Calculations on pyrite-type RuSe2 with rev-vdW-DF2 yield an enthalpy of formation of -0.4 eV per atom. Measurements on it find a formation enthalpy of -170.55 kJ/mol, or -0.5892 eV/atom.

Calculations on cubic Laves phase LuIr2 with r2SCAN0 yield an enthalpy of formation of -0.9 eV per atom.

With vdW-DF3-opt2, we obtain for ErSi (space group Cmcm) an enthalpy of formation of -0.9 eV per atom.

Calculations on ReCl3 (space group R-3m) with r²SCAN yield an enthalpy of formation of -0.9 eV per atom. As measured, it has a formation enthalpy of -263.6 kJ/mol (hexagonal, 298 K).

With vdW-DF-cx, we obtain for tolbachite (CuCl2) (space group C2/m) an enthalpy of formation of -0.6 eV per atom. As measured, CuCl2 (C2/m) has a formation enthalpy of -52.3 kcal/mol, or -0.756 eV/atom (298 K).

Calculations on Ba2BiInSe5 (space group Cmc21) with PBE+D3 yield an enthalpy of formation of -1.3 eV per atom.

Calculations on full-Heusler Co2FeGa with RPBE yield an enthalpy of formation of -0.2 eV per atom. Experiment gives Co2FeGa (Fm-3m) a formation enthalpy of -103 kJ/mol (give or take 0.027, at 298 K, by direct synthesis calorimetry).

Calculations on L21 Ru2VGe with MACE-MPA-0 (a learned potential that was trained on PBE), at its own relaxed structure and not DFT's yield an enthalpy of formation of -0.4 eV per atom.

Calculations on cryolite (Na3AlF6) with PBE+D3 yield an enthalpy of formation of -3.2 eV per atom. Experimentally, it has a formation enthalpy of -3318 kJ/mol, or -3.4389 eV/atom (cryolite, 298 K).

Calculations on Ba2SmInTe5 (space group Cmc21) with PBE yield an enthalpy of formation of -1.3 eV per atom.

Calculations on Cs2CdSn3Se8 (space group P212121) with HSE06+D3 yield an enthalpy of formation of -0.8 eV per atom.

Calculations on orthorhombic CaCl2 (space group Pnnm) with MACE-MPA-0 (a learned potential that was trained on PBE), at its own relaxed structure and not DFT's (remark: in space group P4_2/mnm) yield an enthalpy of formation of -2.4 eV per atom. In experiments on CaCl2 (Pnnm), the formation enthalpy is -795.8 kJ/mol (hydrophilite, 298.15 K).

Calculations on CsYHgSe3 (space group Cmcm) with HSE06 yield an enthalpy of formation of -1.4 eV per atom.

With rVV10, we obtain for rock-salt LaSe (space group Fm-3m) an enthalpy of formation of -2.0 eV per atom. As measured, LaSe (Fm-3m) has a formation enthalpy of -398.5 kJ/mol, or -2.065 eV/atom (298.15 K, derived from measured atomisation enthalpy, Knudsen effusion mass spectrometry).

With MACE-MPA-0 (a learned potential that was trained on PBE), at its own relaxed structure and not DFT's, we obtain for Lu5In3 (space group P63/mcm) an enthalpy of formation of -0.3 eV per atom.

Calculations on GdCd4O(BO3)3 (space group Cm) with PBE+D3 yield an enthalpy of formation of -2.0 eV per atom.

With PET-MAD (a learned potential that was trained on r2SCAN), at its own relaxed structure and not DFT's, we obtain for B11 TiAu (space group P4/nmm) an enthalpy of formation of -0.5 eV per atom.

With BLYP, we obtain for cubic Laves phase LaRh2 an enthalpy of formation of -0.7 eV per atom.

With MS2, we obtain for RuB2-type OsB2 an enthalpy of formation of -0.1 eV per atom.

With revPBE+D3, we obtain for Ag2GeS3 (space group Cmc21) an enthalpy of formation of -0.2 eV per atom. As measured, it has a formation enthalpy of -198 kJ/mol (298 K, EMF).

Calculations on demicheleite-(Cl) (BiSCl) with r²SCAN yield an enthalpy of formation of -0.8 eV per atom. As measured, BiSCl (Pnma) has a formation enthalpy of -208 kJ/mol (give or take 0.023, at 298 K, from decomposition pressures).

With vdW-DF-cx, we obtain for C15 ZrMo2 (space group Fd-3m) an enthalpy of formation of -0.1 eV per atom. As measured, it has a formation enthalpy of -17.4 kJ/mol, or -0.06011 eV/atom (powder, high-temperature direct synthesis calorimetry).

Calculations on 2H-MoSe2 with HSE06+D3 yield an enthalpy of formation of -0.8 eV per atom. When MoSe2 (P63/mmc) is measured, the formation enthalpy is -234.4 kJ/mol (298 K, fluorine combustion calorimetry).

Calculations on tetragonal CsPb2Br5 (space group I4/mcm) with AM05 yield an enthalpy of formation of -1.1 eV per atom.